Computed values

r2SCAN, of the electrons alone, at long wavelengths predicts that monoclinic SiO(SO$_4$) (C2/c) has an optical anisotropy Δn of 0.069 and a n of 1.687.
r2SCAN, of the electrons alone, at long wavelengths predicts that Ba2LaN2Cl (Pc) has an optical anisotropy Δn of 0.191 and a n of 2.399.
r2SCAN, of the electrons alone, at long wavelengths predicts that tetragonal KAgSe (P4/nmm) has an optical anisotropy Δn of 0.251 and a n of 2.349.
r2SCAN, of the electrons alone, at long wavelengths gives hexagonal Rb$_6$HgS$_4$ (P6$_3$mc) an optical anisotropy Δn of 0.017 and a n of 1.905.
r2SCAN, of the electrons alone, at long wavelengths gives BaSrTh2N4 (P-6m2) an optical anisotropy Δn of 0.072 and a n of 2.722.
r2SCAN, of the electrons alone, at long wavelengths gives triclinic UNbVO$_8$ (P-1) an optical anisotropy Δn of 0.271 and a n of 2.451.
r2SCAN, of the electrons alone predicts that tetragonal PbAl$_2$Te$_4$ (I422) has an optical anisotropy Δn of 0.048 and a n of 3.301.
r2SCAN, of the electrons alone, at long wavelengths gives orthorhombic NaSrSb (Pnma) an optical anisotropy Δn of 0.036 and a n of 2.806.
r2SCAN, of the electrons alone predicts that orthorhombic TlF (Cmcm) has an optical anisotropy Δn of 0.042 and a n of 2.016. Experimentally, TlF (Pbcm) has a refractive index of 2.055 (at 589 nm).
HSE06+D3, of the electrons alone, at long wavelengths predicts that 2H-GaAs has an optical anisotropy Δn of 0.064 and a n of 3.183. When GaAs (F-43m) is measured, the refractive index is 3.3 (298 K).
r2SCAN, of the electrons alone, at long wavelengths gives monoclinic LaCuS$_2$ (P2$_1$/c) an optical anisotropy Δn of 0.139 and a n of 2.883.
r2SCAN, of the electrons alone, at long wavelengths predicts that vacancy-ordered double perovskite Cs$_2$HfCl$_6$ has an optical anisotropy Δn of 0.000 and a n of 1.698.
r2SCAN, of the electrons alone, at long wavelengths gives monoclinic BiSn$_2$Se$_3$Br (Cm) an optical anisotropy Δn of 0.976 and a n of 3.645.
r2SCAN, of the electrons alone, at long wavelengths gives monoclinic SnS (P2$_1$/m) an optical anisotropy Δn of 0.471 and a n of 3.750. Experimentally, SnS (orthorhombic) has a refractive index of 3.6 (single crystal, infrared, extrapolated to zero wavelength, excluding lattice and free-carrier parts, infrared reflection).
r2SCAN, of the electrons alone gives monoclinic Tl$_2$SnS$_3$ (C2/m) an optical anisotropy Δn of 0.105 and a n of 2.756.
r2SCAN, of the electrons alone, at long wavelengths gives RbSO₄F (#2) an optical anisotropy Δn of 0.136 and a n of 1.532.
r2SCAN, of the electrons alone, at long wavelengths predicts that AlPO4 (I-43d) has an optical anisotropy Δn of 0.000 and a n of 1.462. Measurements on AlPO4 (berlinite, P3121) find a refractive index of 1.524 (mean of ordinary and extraordinary indices, wavelength not clearly stated).
HSE06, of the electrons alone, at long wavelengths gives rhombohedral CaCS$_3$ (R-3c) an optical anisotropy Δn of 0.413 and a n of 2.051.
HSE06, of the electrons alone, at long wavelengths predicts that Rb2LiSc(BO3)2 (P-3m1) has an optical anisotropy Δn of 0.098 and a n of 1.721.
r2SCAN, of the electrons alone, at long wavelengths gives Ba2PtTe (Fm-3m) an optical anisotropy Δn of 0.000 and a n of 3.367.
r2SCAN, of the electrons alone, at long wavelengths gives rhombohedral LiPO$_3$ (R-3) an optical anisotropy Δn of 0.042 and a n of 1.427.
HSE06, of the electrons alone, at long wavelengths predicts that trigonal LuMgCuAs$_2$ (P3m1) has an optical anisotropy Δn of 0.009 and a n of 3.390.
r2SCAN, of the electrons alone, at long wavelengths predicts that cubic Na$_3$ScF$_6$ (Fm-3m) has an optical anisotropy Δn of 0.000 and a n of 1.389. Experimentally, Na3ScF6 (β, P21/c) has a refractive index of 1.368 (at 589 nm, in the basal plane).
r2SCAN, of the electrons alone predicts that monoclinic ordered Hg$_{0.5}$Cd$_{0.5}$O (C2/m) has an optical anisotropy Δn of 0.369 and a n of 2.309.
r2SCAN, of the electrons alone, at long wavelengths predicts that rhombohedral NaBiSn$_2$Te$_4$ (R-3m) has an optical anisotropy Δn of 1.608 and a n of 4.690.
r2SCAN, of the electrons alone, at long wavelengths predicts that cubic KTaO$_3$ has an optical anisotropy Δn of 0.000 and a n of 2.214. As measured, KTaO3 (Pm-3m) has a refractive index of 2.2256 (single crystal, at 633 nm, refractive index at 1539 nm).
r2SCAN, of the electrons alone, at long wavelengths gives monoclinic VO$_2$F (Cc) an optical anisotropy Δn of 0.506 and a n of 2.267.
r2SCAN, of the electrons alone gives monoclinic KF$_2$ (C2/m) an optical anisotropy Δn of 0.572 and a n of 1.590.
r2SCAN, of the electrons alone, at long wavelengths predicts that trigonal LiPbLaCl$_6$ (P3) has an optical anisotropy Δn of 0.041 and a n of 2.007.
r2SCAN, of the electrons alone, at long wavelengths gives monoclinic NbO$_2$(ClO$_2$) (P2$_1$) an optical anisotropy Δn of 0.565 and a n of 2.036.
r2SCAN, of the electrons alone, at long wavelengths gives TaO2(ClO2) (Pm) an optical anisotropy Δn of 0.543 and a n of 2.028.
r2SCAN, of the electrons alone predicts that 2H-WTe2 (P63/mmc) has an optical anisotropy Δn of 1.336 and a n of 3.801.